First-principles data

HSE03 run on Sc₂InN₃ (P-3m1) finished: calculated Eg (direct) = 3.117 eV
HSE run on ScAlN2 (P4/mmm), +3% shear strain between [100] and [001] finished: calculated Eg (direct) = 1.744 eV
GGA-PBEsol run on Ta₂O₅ (Cmmm), +2% biaxial strain in the (100) plane finished: calculated Eg (direct) = 2.636 eV; vs experimental value: unstrained Ta2O5 (Amm2): band gap = 4.0 eV (powder, diffuse reflectance)
r²SCAN run on Ge3Si3N8 (R-3m), +1.2% uniaxial strain along [0001] finished: calculated Eg (direct) = 3.155 eV
HSE run on MoSSe, nanosheet, +3.6% uniaxial strain along a shortest lattice vector, other dimensions held finished: calculated Eg (direct) = 1.811 eV
HSE run on Na2Li3F5 (I4/mmm) finished: calculated Eg (direct) = 9.223 eV
GW (G0W0@PBE) run on HfZrS₃Se (P3m1), +3.6% biaxial strain in the (0001) plane, other dimensions held finished: calculated Eg (direct) = 2.127 eV
HSE03 run on KLaZrTiO₆ (I-4) finished: calculated Eg (direct) = 3.859 eV
r²SCAN run on HfSiO₄ (P-3m1) finished: calculated Eg (direct) = 4.363 eV
HSE06@PBE run on 1T-SnS₂, -2.4% biaxial strain in the (0001) plane, other dimensions held finished: calculated Eg (direct) = 2.733 eV; vs experimental value: unstrained SnS2 (CdI2 type, P-3m1): smallest direct gap = 2.88 eV (single crystal, forbidden direct transitions, optical absorption)
GGA-PBE run on K₂SeBr₆ (Fm-3m), +2.25% biaxial strain in the (001) plane finished: calculated Eg (direct) = 1.915 eV
B3LYP run on Ba₃HfSn₂O₉ (Cmmm) finished: calculated Eg (direct) = 4.435 eV
GW (G0W0@PBEsol) run on CrO₃ (Ama2) finished: calculated Eg (direct) = 4.075 eV; vs experimental value: optical gap = 2.0 eV (crystalline)
vdW-DF-C09 run on YSc₂Ga₂N₅ (I4mm) (remark: doubtful: the gap is so narrow that the bands may be crossed or inverted) finished: calculated Eg (direct) = 0.130 eV
GGA-PBE run on InGaAl₂N₄ (Cm), +1% biaxial strain in the (001) plane finished: calculated Eg (direct) = 1.545 eV
HSE06@PBE run on W₃S₅Se (Cm), +2% biaxial strain in the (001) plane finished: calculated Eg (direct) = 1.245 eV
GGA-PBEsol run on Bi₂TaSbO₈ (Cm), +0.75% biaxial strain in the (010) plane finished: calculated Eg (direct) = 3.097 eV
GGA-PBEsol run on MgSnO₃ (R32), -1.2% uniaxial strain along [11-20] finished: calculated Eg (direct) = 2.349 eV
LDA run on GaS (P6₃mc), on the lattice of GaSe finished: calculated Eg (direct) = 0.554 eV; vs experimental value: unstrained GaS (P63/mmc): smallest direct gap = 2.92 eV (modulated reflectance at room temperature)
GW (G0W0@PBE) run on CuPt-ordered Ga2PAs (R3m) finished: calculated Eg (direct) = 1.841 eV; vs experimental value: GaP0.5As0.5 (alloy, F-43m): smallest direct gap = 2.04 eV (polycrystal, 1e+17 carriers per cm³, 300 K, electroreflectance)
HSE06@PBE run on rock-salt CsCl (Fm-3m) finished: calculated Eg (direct) = 6.352 eV; vs experimental value: CsCl (Pm-3m): band gap = 8.3 eV
GW (G0W0@LDA) run on Al₃P₂As (P3m1), -3.6% uniaxial strain along [0001] finished: calculated Eg (direct) = 2.681 eV
LDA run on SnSiO₄ (P2) finished: calculated Eg (direct) = 2.602 eV
GGA-PBEsol run on HfGeO₄ (P-4m2), on the lattice of HfSnO4 finished: calculated Eg (direct) = 0.451 eV
GGA-PBEsol run on Li2NbBiO6 (R3), +3.6% biaxial strain in the (0001) plane (remark: doubtful: the gap is so narrow that the bands may be crossed or inverted) finished: calculated Eg (direct) = 0.126 eV
HSE06@PBE run on YBiIn₂O₆ (P-3m1) finished: calculated Eg (direct) = 3.696 eV
PBE0@PBE run on Ge₃Si (R3m), -0.75% biaxial strain in the (0001) plane finished: calculated Eg (direct) = 1.724 eV
PBE+D3(BJ) run on HfSSe (P3m1) finished: calculated Eg (direct) = 1.575 eV
HSE06@PBE run on BaSnZr₂O₆ (P4/mmm), at 8 GPa finished: calculated Eg (direct) = 4.263 eV
optB86b-vdW run on GeInSbS4 (R3m), on the lattice of GeBiSbS4 (remark: doubtful: the gap is so narrow that the bands may be crossed or inverted) finished: calculated Eg (direct) = 0.079 eV
LDA run on BiSbSe₃ (Cm) (remark: doubtful: the gap is so narrow that the bands may be crossed or inverted) finished: calculated Eg (direct) = 0.088 eV
HSE06@PBE run on MgCdGe₂P₄ (I-4) finished: calculated Eg (direct) = 2.131 eV